Mg10TlIn [C2] (-1.2% equibiaxial strain in (001)) was studied in DFT (r2SCAN), where its first-shell In bond distance (max.) equals 3.185 Å and its strain along the (001) plane normal equals 1.055 %. ScTe2Sb3Se [R3m] (-3% biaxial strain in the (10-10) plane, other dimensions held) was studied in DFT (PBE), where its energy difference ΔE with respect to the unstrained lattice equals 19.33 meV atom⁻¹ and its mean in-plane stress σ_∥ (positive = tensile) equals -3.820 GPa. Within DFT (PBE), Ti4In2NO [P-3m1] is found to have a Fermi-level density of states of 0.718 states/eV per atom. Within MACE-MPA-0 (machine-learned potential), ZrOSe [F-43m] (remark: without LO-TO splitting) is found to have a highest optical phonon frequency at Γ of 255 cm⁻¹. TlGaF4 [I-4m2] was studied in PET-MAD-S 1.6 (machine-learned potential), where its lowest zone-centre optic mode frequency (negative when imaginary) equals -56.53 cm⁻¹. As measured, SnSe2 (P-3m1) has a volume of 25.74 Å³/atom (diffraction). Within optB88-vdW, tin(IV) selenide [Pa-3] is found to have an average volume per atom of 31.0 Å^3/atom. Within rev-vdW-DF2, SrSn3O4 [Cm] is found to have an electron effective mass m* of 0.91 mₑ. Within DFT (PBEsol), Na5LiSe6 [P-62m] (+0.8% uniaxial strain along [001]) is found to have an average transverse strain of -0.193 %. PtNiGe2 [P21/m] (-0.75% equibiaxial strain in (001)) was studied in DFT (PBEsol), where its cell parameter a equals 5.413 Å, its cell parameter along the b axis equals 3.569 Å, its lattice parameter c equals 6.047 Å, its volumetric mass density equals 11.35 g cm⁻³, its nearest-neighbor distance averaged over all atoms equals 2.386 Å and its shortest Pt–neighbor distance in the first coordination shell equals 2.488 Å. Within DFT (PBE), IrPdSi2 [Pmc21] is found to have a volumetric mass density of 9.957 g cm⁻³, a nearest-neighbor distance averaged over all atoms of 2.429 Å, a cell parameter a of 3.505 Å, a cell parameter along the b axis of 6.141 Å, a lattice parameter c of 5.498 Å and a Pd-site bond length averaged over the 10 nearest neighbours of 2.687 Å. Within DFT (PBEsol), HgScF4 [R-3m] is found to have an average volume per atom of 13.9 Å^3/atom. As measured, Al0.5Ga1.5O3 (alloy, monoclinic beta, C2/m) has a band gap of 5.15 eV (film, XPS energy loss onset). Ga3AlO6 [Cm] was studied in HSE06@PBE, where its calculated minimum direct band gap equals 4.205 eV. ordered Zr0.75Hf0.25O2 [Amm2] was studied in DFT (PBE), where its formation enthalpy equals -3.42 eV per atom. Experiment gives FeCoNi (alloy, Fm-3m) a bulk modulus of 177 GPa (from single-crystal sound velocities). FeCoNi [Imm2] was studied in EAM (force field), where its B_0 equals 155 GPa. Within DFT (PBEsol), Sr3Nb2O8 [R-3m] is found to have a lowest zone-centre optic mode frequency (negative when imaginary) of -106.7 cm⁻¹. Within revPBE, Pb7Sn [P3m1] (remark: doubtful: it includes the strain energy of another functional's geometry) is found to have a formation enthalpy of 0.22 eV per atom. Hg5Se2Te3 [R-3m] was studied in DFT (LDA) (remark: doubtful), where its N(E) within ~0.2 eV of E_F equals 0.492 states/eV per atom. Within PET-OMAD-S (machine-learned potential), rock-salt HfC [Fm-3m] (-1% biaxial strain in the (001) plane) is found to have an energy difference ΔE with respect to the unstrained lattice of 4.474 meV atom⁻¹ and a mean in-plane stress σ_∥ (positive = tensile) of -5.985 GPa. ordered HgS0.5Se0.5 [P3m1] (-2.4% equibiaxial strain in (0001)) was studied in MACE-MPA-0 (machine-learned potential), where its average volume per atom equals 28.2 Å^3/atom. ZrSSe [P3m1] was studied in PET-OMat-S+D3(BJ) (machine-learned potential), where its B_0 equals 40 GPa. Within PET-OMat-S (machine-learned potential), ZnSO4 [F-43m] (at 6 GPa) is found to have a lowest zone-centre optic mode frequency (negative when imaginary) of -177.6 cm⁻¹. Within HSE06@PBE, GeSi2N4 [Pm] (+1.5% equibiaxial strain in (100)) is found to have a calculated minimum direct band gap of 4.869 eV. HfNF [P-1] (-1% biaxial strain in the (001) plane) was studied in DFT (PBE), where its cell parameter a equals 5.518 Å, its cell parameter along the b axis equals 5.557 Å, its lattice parameter c equals 5.810 Å, its volumetric mass density equals 8.629 g cm⁻³, its nearest-neighbor distance averaged over all atoms equals 2.063 Å and its shortest F–neighbor distance in the first coordination shell equals 2.098 Å. Within PET-MAD-S 1.6+D3(BJ) (machine-learned potential), titanium tetrabromide [C2/c] (+1.2% equibiaxial strain in (001)) is found to have an energy difference ΔE with respect to the unstrained lattice of 0.573 meV atom⁻¹ and a mean in-plane stress σ_∥ (positive = tensile) of 0.244 GPa. Within DFT (PBEsol), Ta3WO8 [Immm] (at 20 GPa) is found to have a N(E) within ~0.4 eV of E_F of 0.398 states/eV per atom. HfZrTi2Si4 [Pm] was studied in DFT (PBE), where its average volume per atom equals 16.3 Å^3/atom. Within optB88-vdW, Mn2SbPSe6 [R3] is found to have a magnetic moment per atom of 0.80 μB/atom. Within BLYP, RhCuAl2 [P4mm] is found to have a calculated band gap E_g of 0.00 eV. Within DFT (PBE), zinc-blende GaAs [F-43m] (+1.5% biaxial strain in the (001) plane) is found to have an energy difference ΔE with respect to the unstrained lattice of 3.290 meV atom⁻¹ and a mean in-plane stress σ_∥ (positive = tensile) of 1.443 GPa. Within DFT (PBE), 2H-gold (remark: without LO-TO splitting) is found to have a highest optical phonon frequency at Γ of 134 cm⁻¹. FeCoSi4 [R-3m] was studied in DFT (PBE), where its cell parameter a equals 3.801 Å, its lattice parameter c equals 18.60 Å, its volumetric mass density equals 4.862 g cm⁻³ and its nearest-neighbor distance averaged over all atoms equals 2.326 Å. HfSSe [P3m1] (-1% equibiaxial strain in (0001)) was studied in B3PW91, where its calculated band gap E_g equals 1.62 eV.